First-principles data

| Formula | Space group | Case | Theory | Remark | Result | measured |
|---|---|---|---|---|---|---|
| AuBe | P213 | (001) surface, 11.6 Å film | PBE+SOC | - | computed bandgap energy 0.00 eV | bulk AuBe (P213): band gap 0 eV (a metal, no gap) |
| ordered In$_{0.5}$Ga$_{0.5}$Se | P$\bar{6}$m2 | substitutional lead on the indium site (Pb$_{\mathrm{In}}$), 25% Pb | r2SCAN+D3(BJ) | - | average distance from the dopant site to its 4 nearest neighbors 2.945 Å; relative variation of the volume per atom -0.654 % | - |
| TiWGe$_{2}$Si$_{2}$ | C2 | (100) slab, 8.3 Å film | PBEsol | - | specific surface energy 1.74 J m⁻² | - |
| ordered Zr$_{0.5}$Ti$_{0.5}$Si$_{2}$ | Amm2 | - | PBE | - | V/N 15.6 Å³ per atom | - |
| InAl$_{2}$N$_{3}$ | Cmc2$_{1}$ | substitutional zinc on the aluminum site (Zn$_{\mathrm{Al}}$) (site 2 of 2), 1 in 8 | r2SCAN | - | a-axis lattice constant 3.233 Å; cell parameter along the b axis 17.29 Å; cell parameter along the c axis 5.175 Å; average distance from the dopant site to its 4 nearest neighbors 2.018 Å; relative variation of the volume per atom 1.259 % | - |
| Al$_{4}$AsPSb$_{2}$ | Pm | - | PBE+D4 | - | m$_{h}$* (harmonic average over directions) 0.326 m_e; maximum zone-centre phonon frequency ω$_{max}$ of the modelled cell 412.9 1/cm; mixing energy relative to Al$_{2}$AsSb and Al$_{2}$PSb in the Pmn21 structure 1.842 meV per atom | - |
| Pt$_{2}$Ni$_{3}$Cu | P2/m | (001) slab, 12.5 Å film | EAM (force field) | - | specific surface energy 2.57 J m⁻² | - |
| GdN | Fm$\bar{3}$m | (001) slab, 9.8 Å film | PBEsol | - | electronic DOS in a window of about ±0.2 eV centered on the Fermi energy 0.023 states/eV per atom; DOS spin polarization near E$_{F}$ 55.15 %; maximum atom-resolved spin moment 6.805 μ_B | - |
| BN | P-6m2 | neutral N interstitial, 36-atom cell, N-rich | rev-vdW-DF2 | - | formation energy E$_{f}$ 5.06 eV | - |
| NbReSi | P31m | - | PBEsol | - | electronic DOS in a window of about ±0.4 eV centered on the Fermi energy 0.586 states/eV per atom | - |
| HfO$_{2}$ | - | (100)-oriented film, about 10 Å thick, with Se for the outermost O | PBE | - | average nearest-neighbor distance ⟨d$_{NN}$⟩ 2.130 Å; separation of the outermost nuclei along the surface normal 11.29 Å; nearest-neighbour distance from a substitution site to the rest of the slab 2.538 Å | - |
| Hf2TiVO8 | Cm | - | PBE | - | V/N 13.4 Å³ per atom | - |
| HfTi$_{2}$N$_{3}$ | P$\bar{3}$m1 | substitutional tin on the titanium site (Sn$_{\mathrm{Ti}}$), 1 in 8 | optB88-vdW | doubtful: it includes the strain energy of another functional's geometry | substitutional energy 7.47 eV | - |
| VSn$_{3}$S$_{8}$ | P$\bar{3}$m1 | two-dimensional structure, 2 layers | LDA | doubtful: the cells may differ in a second way, such as a distortion that only some of them made, so their differences needn't come from the stated change | work function φ 6.23 eV | - |
| hexagonal La2O3 | P-3m1 | neutral Li interstitial, under +1% of biaxial strain in the (0001) plane, 30-atom cell | PBE | doubtful | total spin moment per cell 0.164 μ_B; maximum atom-resolved spin moment 0.016 μ_B | - |
| CaCdSbI | Pmm2 | - | PBE | - | maximum zone-centre phonon frequency ω$_{max}$ of the modelled cell 193.9 1/cm | - |
| Sn$_{2}$SiGeSe$_{8}$ | - | two-dimensional structure | MACE-MPA-0 (machine-learned potential) | - | ΔH$_{f}$ -0.27 eV per atom | - |
| B20 NiSi | - | - | PBE | doubtful: it includes the strain energy of another functional's geometry | ΔH$_{f}$ -0.40 eV per atom | NiSi (Pnma): formation enthalpy -89.6 kJ/mol (298 K) |
| MgCdZnO$_{3}$ | Cm | (010) slab, 8.3 Å film | r2SCAN+D3(BJ) | - | E$_{vac}$ − E$_{VBM}$ 5.83 eV | - |
| wurtzite GaN | - | substitutional silicon on the nitrogen site (Si$_{\mathrm{N}}$), 1 in 18 | PBE | doubtful: the moment doesn't fit the electron count, so bands are partly filled on this k-mesh | total spin moment per cell 0.778 μ_B; maximum atom-resolved spin moment 0.122 μ_B | - |
| Zr$_{3}$Si$_{3}$N$_{8}$ | C2 | - | PBE | - | ΔH$_{f}$ -1.09 eV per atom | - |
| iridarsenite (IrAs$_{2}$) | - | - | HSEsol | - | computed bandgap energy 1.50 eV | optical gap 1.0 eV (300 K, direct, approximate) |
| ZrTiSe4 | - | Cl substituting for Se (next to 2 Ti and 1 Zr) in a sheet, 1 in 24 | r2SCAN | - | computed maximum bandgap in the neighbourhood of the Fermi energy 0.463 eV; computed E$_{LUMO}$ − E$_{HOMO}$ 0.000 eV | - |
| CoCu | P-6m2 | - | MACE-MPA-0 (machine-learned potential) | - | stiffness matrix element C44 46.98 GPa | - |